Task: estimate the r²SCAN+rVV10 result for rhombohedral BiFeO$_3$.
Answer: calculated density 8.48 g/cm³, E$_{compound}$ − E$_{competing}$ phases -2 meV atom⁻¹ and cohesive energy E$_c$ 4.75 eV atom⁻¹
When it is measured, the density is 8.4 g/cm³.

Q: What does r²SCAN+rVV10 give for KNaPb2Se3 (space group Cc)?
A: The calculated density is 5.27 g/cm³, the E$_{compound}$ − E$_{competing}$ phases is 61 meV atom⁻¹ and the cohesive energy E$_c$ is 3.22 eV atom⁻¹.

Task: estimate the DFT (r2SCAN) result for Ag1 Cu1 O2 (space group C2/m, #12) (element: Li).
Answer: mean binding energy of lithium atoms occupying interstitial voids 2.74 eV atom⁻¹, average lithium insertion voltage 2.74 V, ΔV/V$_0$ on Li insertion 53.4 %, energy above the convex hull of competing phases when fully loaded with lithium 89 meV atom⁻¹ and V$_{avg}$ for Li intercalation 2.74 V

Task: estimate the DFT (PBE) result for Ni1 Si1 (space group P6$_3$/mmc, #194).
Answer: magnetization M 0.0 μB/atom

Task: estimate the HSE06, on the structure from r²SCAN, of the electrons alone result for K1 N3 (space group R-3m, #166).
Answer: HSE06 refractive index 1.459 and HSE06-calculated refractive-index anisotropy Δn 0.363
As measured, K1 N3 (I4/mcm) has a size of the birefringence of 0.14 (at 589 nm, approximate value).

Task: estimate the DFT (r2SCAN) result for Mo2 Si6 V1 (space group Fmmm, #69) (spin polarization neglected).
Answer: bulk modulus 207 GPa

Task: estimate the r²SCAN+rVV10 result for Ag1 I1 Te3 (space group Pmna, #53).
Answer: magnetization M 0.0 μB/atom

Q: What does DFT (r2SCAN) give for As4 Co3 Mn5 (space group Pm, #6)?
A: The V/N is 14 Å3/atom.

Task: estimate the DFT (r2SCAN) result for Al1 Mo1 Ti2 (space group P4/mmm, #123).
Answer: magnetization M 0.0 μB/atom

Q: What does DFT (r2SCAN) give for Al1 Fe3 Ta2 (space group P6$_3$/mmc, #194)?
A: The magnetization M is 0.0 μB/atom.

Q: What does hybrid DFT (HSE06) give for H2 In1 Rb1 (space group Cmcm, #63)?
A: The calculated band-gap energy is 1.5 eV.

Q: What does spin-polarised G0W0@HSE06 give for Mg2VO3 (space group C2/m) (start: HSE06)?
A: The onset of empty d states above E$_C$ in HSE06-based G0W0 is 1.34 eV.

Q: What does DFT (r2SCAN) give for Eu1 Ga1 Li1 S3 (space group C2/m, #12)?
A: The V/N is 27 Å3/atom.

Task: estimate the r²SCAN+rVV10 result for Pt2 S4 Si1 (space group P4/nmm, #129).
Answer: V/N 22 Å3/atom

Task: estimate the hybrid DFT (HSE06) result for CrVO4-type InPO$_4$.
Answer: calculated band-gap energy 4.5 eV
Experiment gives it a band gap of 4.5 eV (orthorhombic).

Q: What does PBEsol+DMFT at 600 K, paramagnetic give for Co1 O6 Ru1 Sr2 (space group C2/m, #12) (double counting: following, kelvin: 600)?
A: The E$_g$ (DMFT, paramagnetic) is 0.6 eV, the largest long-lived local moment along one axis in paramagnetic DMFT is 3.6 μB and the highest DMFT-calculated instantaneous local moment along the quantization axis is 3.69 μB.

Q: What does DFT (r2SCAN) give for Cu2 Li1 P2 Th1 (space group P-3m1, #164)?
A: The calculated band-gap energy is 0.0 eV.

Q: What does DFT (r2SCAN) give for As1 Cs1 Mn2 S1 (space group Cmcm, #63)?
A: The calculated density is 4.51 g/cm³, the E$_{compound}$ − E$_{competing}$ phases is -39 meV atom⁻¹ and the cohesive energy E$_c$ is 3.57 eV atom⁻¹.

Q: What does DFT (r2SCAN) give for Bi1 Li1 Mg3 Pb1 (space group Pmm2, #25)?
A: The V/N is 26 Å3/atom.

Task: estimate the DFT (r2SCAN) result for Ag1 As2 La1 (space group P4/nmm, #129).
Answer: calculated density 7.26 g/cm³, cohesive energy E$_c$ 4.06 eV atom⁻¹ and electronic DOS g(E$_F$) 0.207 per eV per atom

Q: What does DFT (r2SCAN) give for Cr2 Ir1 N1 (space group P-6m2, #187)?
A: The enthalpy of formation is -0.5 eV atom⁻¹.

Task: estimate the r²SCAN+rVV10 result for Rb2OsO2Br4 (space group I4/mmm).
Answer: V/N 28 Å3/atom

Task: estimate the r²SCAN+rVV10 result for O12 S3 Sb2 (space group C2, #5).
Answer: V/N 14 Å3/atom
In experiments on O12 S3 Sb2 (P21/c), the volume is 12.96 Å³/atom (diffraction).

Q: What does r²SCAN+U give for Mo1 O6 Sr2 V1 (space group P2$_1$/c, #14)?
A: The magnetization M is 0.0 μB/atom.

Q: What does DFT (r2SCAN) give for Al1 Sc2 Si2 (space group Immm, #71)?
A: The bulk modulus is 106 GPa.

Q: What does hybrid DFT (HSE06) give for Ge1 Te5 Tl2 (space group P4/mbm, #127)?
A: The calculated smallest direct gap is 0.20 eV.
Experimentally, it has a band gap of 0.17 eV (Seebeck curve shape).

Task: estimate the PBEsol+U+V result for Cl6 Mn1 Ni1 Rb2 (space group P4/mmm, #123) (element: Ni).
Answer: average linear-response Hubbard U 6.80 eV, linear-response inter-site V averaged over the ligands 0.38 eV and fraction of d character at the top of the valence band in PBEsol+U+V 4 %

Q: What does DFT (PBE) give for Mn3 Pd5 (space group Cmmm, #65)?
A: The V/N is 15 Å3/atom.

Q: What does a study of an altermagnet's splitting in HSE06 (with r²SCAN+U's k-mesh correction) give for FeBrF2 (space group P42/mnm)?
A: The mean AM spin splitting at the HSE06 level is 0.100 eV.

Task: estimate the r²SCAN+U result for FeCrV2O8 (space group Pmma).
Answer: V/N 12 Å3/atom

Q: What does r²SCAN+rVV10 give for Cl7 Cu1 Mo2 (space group P2$_1$/m, #11)?
A: The enthalpy of formation is -1.1 eV atom⁻¹.

Q: What does r²SCAN+U+rVV10 give for B1 F5 Mn1 (space group Cmc2$_1$, #36)?
A: The enthalpy of formation is -3.0 eV atom⁻¹.